{"compound": "beryllium mercury cadmium sulfide (BeHgCdS3)", "space_group": "Imm2", "method": "SevenNet-0 (machine-learned potential)", "remark": "without LO-TO splitting", "top optical phonon [cm⁻¹]": 509}
{"compound": "indium gallium aluminum nitride (In3GaAlN5)", "space_group": "Cm", "method": "DFT-PBEsol", "remark": "without LO-TO splitting", "top optical phonon [cm⁻¹]": 684}
{"compound": "Hf2GaBi3 intermetallic", "space_group": "P-4m2", "method": "DFT-HSE06", "remark": "without LO-TO splitting", "top optical phonon [cm⁻¹]": 172}
{"compound": "barium silicide (BaSi2)", "space_group": "P6/mmm", "system": "(11-20) plane strained biaxially by -3%, remaining dimensions unchanged", "method": "DFT-r2SCAN", "remark": "without LO-TO splitting", "top optical phonon [cm⁻¹]": 466, "lab value": "BaSi2 (orthorhombic, Pnma): highest zone-centre phonon = 486 cm⁻¹ (film, Raman microscopy)"}
{"compound": "AsF3", "space_group": "Pna21", "system": "external pressure of 3 GPa", "method": "rVV10", "remark": "without LO-TO splitting", "top optical phonon [cm⁻¹]": 642}
{"compound": "ZnIn2ZrN4", "space_group": "I-4", "system": "on the lattice of ZnSc2ZrN4", "method": "DFT-PBEsol", "remark": "without LO-TO splitting", "top optical phonon [cm⁻¹]": 703}
{"compound": "indium palladium arsenide (InPd5As)", "space_group": "P4/mmm", "method": "DFT-r2SCAN", "remark": "without LO-TO splitting", "top optical phonon [cm⁻¹]": 232}
{"compound": "Cd2AlBiO6", "space_group": "R3", "method": "DFT-PBEsol", "remark": "without LO-TO splitting", "top optical phonon [cm⁻¹]": 637}
{"compound": "magnesium tin oxide (MgSnO3)", "space_group": "R32", "method": "PET-OMAD-S (machine-learned potential)", "remark": "without LO-TO splitting", "top optical phonon [cm⁻¹]": 629}
{"compound": "copper nickel lead oxide (Cu2NiPbO4)", "space_group": "P2/m", "system": "with the lattice vectors of Cu2NiSnO4", "method": "PET-OMat-S (machine-learned potential)", "remark": "without LO-TO splitting", "top optical phonon [cm⁻¹]": 698}
{"compound": "Ta2Ti2GeSi", "space_group": "P4mm", "method": "SOGGA", "remark": "without LO-TO splitting", "top optical phonon [cm⁻¹]": 422}
{"compound": "CaMg6Y intermetallic", "space_group": "P-6m2", "method": "PET-OMat-S (machine-learned potential)", "remark": "without LO-TO splitting", "top optical phonon [cm⁻¹]": 231}
{"compound": "In5NP3As", "space_group": "Imm2", "system": "-3% uniaxial strain along [100], other dimensions held", "method": "SevenNet-l3i5 (machine-learned potential)", "remark": "without LO-TO splitting", "top optical phonon [cm⁻¹]": 400}
{"compound": "hafnium titanium nitride (HfTi2N2)", "space_group": "Immm", "system": "external pressure of 2.5 GPa", "method": "HISS", "remark": "without LO-TO splitting", "top optical phonon [cm⁻¹]": 654}
{"compound": "CrFeCoPb intermetallic", "space_group": "F-43m", "method": "PET-OMat-S (machine-learned potential)", "remark": "without LO-TO splitting", "top optical phonon [cm⁻¹]": 214}
{"compound": "SrPbCu2P2", "space_group": "P-3m1", "system": "on the lattice of SrPbCu2As2", "method": "DFT-PBEsol", "remark": "without LO-TO splitting", "top optical phonon [cm⁻¹]": 216}
{"compound": "W3MoRu2 intermetallic", "space_group": "P4/mmm", "method": "DFT-PBEsol", "remark": "without LO-TO splitting", "top optical phonon [cm⁻¹]": 231}
{"compound": "CoCuAu8", "space_group": "Cmmm", "method": "DFT-PBEsol", "remark": "not the ground state; without LO-TO splitting", "top optical phonon [cm⁻¹]": 209}
{"compound": "scandium sulfide (Sc2S)", "space_group": "P-3m1", "system": "+2.4% [1-100] uniaxial strain", "method": "WC", "remark": "without LO-TO splitting", "top optical phonon [cm⁻¹]": 345}
{"compound": "yttrium indium copper oxide (Y2InCu3O6)", "space_group": "C2/m", "system": "external pressure of 4 GPa", "method": "DFT-r2SCAN", "remark": "without LO-TO splitting", "top optical phonon [cm⁻¹]": 697}
{"compound": "C2H3CuClN", "space_group": "P21/m", "method": "r2SCAN+D3(BJ)", "remark": "without LO-TO splitting", "top optical phonon [cm⁻¹]": 3131}
{"compound": "Nb5Pt", "space_group": "Cmmm", "method": "DFT-PBEsol", "remark": "without LO-TO splitting", "top optical phonon [cm⁻¹]": 245}
{"compound": "ScPdCu intermetallic", "space_group": "I4mm", "method": "DFT-PBEsol", "remark": "without LO-TO splitting", "top optical phonon [cm⁻¹]": 245}
{"compound": "aluminum bismuth oxide (AlBiO3)", "space_group": "C2/m", "system": "(001) plane strained biaxially by +2%, remaining dimensions unchanged", "method": "DFT-r2SCAN", "remark": "without LO-TO splitting", "top optical phonon [cm⁻¹]": 641}